Simulation summary

formula; symmetry; system; method; result; experiment
orthorhombic intermetallic Y₂ZnAl₃; #69; -; r²SCAN; "shear modulus G 62 GPa; E-modulus 146 GPa"; -
triclinic lutetium copper aluminum oxide Lu₂₄Cu₂₃AlO₇₂; #2; -; r2SCAN+U; "density 8.75 g cm⁻³; ΔE vs. competing phases 75 meV/atom"; -
tetragonal NiCd₄In₇Sn₄As₁₆; #82; -; r2SCAN+rVV10; cell volume per atom 27.3 A^3/atom; -
monoclinic titanium carbide Ti₄C₃; #12; -; r²SCAN; heat of formation -0.94 eV per atom; -
rhombohedral intermetallic RhPt; #166; (011̄5) surface; r²SCAN; surface energy per unit area 2.22 J m-2; -
monoclinic silver bismuth niobium oxide AgBi₅Nb₄O₁₈; #8; -; r2SCAN+D4; cell volume per atom 13.4 A^3/atom; -
C14 TaMn₂; -; -; GGA-PBEsol; "density 12.67 g cm⁻³; ΔE vs. competing phases -64 meV/atom; total density of states (TDOS) at E_F 1.34 per eV per atom"; -
orthorhombic Pr₃SbO₇; #63; -; HSE06 (on a learned potential's structures, which DFT didn't relax again where its forces were small, with any size correction from that potential's own relaxations, and in HSE06's lattice); HSE06 migration barrier of interstitial Cu along the lowest-energy path 1.449 eV; -
rhombohedral CaZr(BO₃)₂; #148; -; r²SCAN; bulk modulus K 123 GPa; -
orthorhombic lanthanum tin nitride La₃SnN₂; #59; neutral Va_N center; r²SCAN; change in net spin moment caused by a single vacancy 0.00 μ_B; -
wurtzite-derived Mg₂PN₃; -; -; GW (G0W0 from r2SCAN); calculated bandgap 5.82 eV; band gap = 5.0 eV (powder, diffuse reflectance)
Ca2V3O9; Cc; -; r2SCAN+U; "density 3.59 g cm⁻³; ΔE vs. competing phases 35 meV/atom"; -
CaZr2Ir2; I4/mmm; (110) surface; r²SCAN; E_vac − E_F 3.61 eV; -
cubic lead platinum sulfide PbPtS; #198; (100) surface; r²SCAN; surface energy per unit area 0.72 J m-2; -
Ti2HgN; P63/mmc; (10-10) surface; r²SCAN; E_vac − E_F 4.01 eV; -
Ge2Te3; P-31m; -; r2SCAN+D4; heat of formation -0.03 eV per atom; -
rhombohedral yttrium zirconium nitride YZrN₂; #166; neutral Va_N center; r2SCAN with the RPA's correction; RPA-corrected nitrogen vacancy formation energy 4.05 eV; -
cubic sodium barium aluminum hydride NaBaAlH₆; #216; -; r²SCAN; cell volume per atom 12.6 A^3/atom; -
Ca3UO6; R-3; -; HSE; "calculated direct gap E_g^dir 4.24 eV; density 4.96 g cm⁻³; ΔE vs. competing phases -48 meV/atom"; -
orthorhombic yttrium nickel silicide Y₂Ni₃Si₅; #72; -; r²SCAN; "density 5.52 g cm⁻³; ΔE vs. competing phases -3 meV/atom; atomization energy per atom 5.36 eV per atom; total density of states (TDOS) at E_F 0.25 per eV per atom"; -
rhombohedral Li₂₄Nb₇SbO₃₂; #160; -; HSE; "calculated electronic band gap E_g with SOC included 5.66 eV; density 4.07 g cm⁻³; ΔE vs. competing phases 2 meV/atom"; -
cubic platinum gallium germanide PtGaGe; #216; -; r²SCAN; bulk modulus K 133 GPa; -
CaBe2Ge2-type SrPd₂Sb₂; -; (103) surface; r2SCAN+rVV10; surface energy per unit area 0.90 J m-2; -
TaTe3; Cmcm; (010) surface; r2SCAN+rVV10; surface energy per unit area 0.24 J m-2; -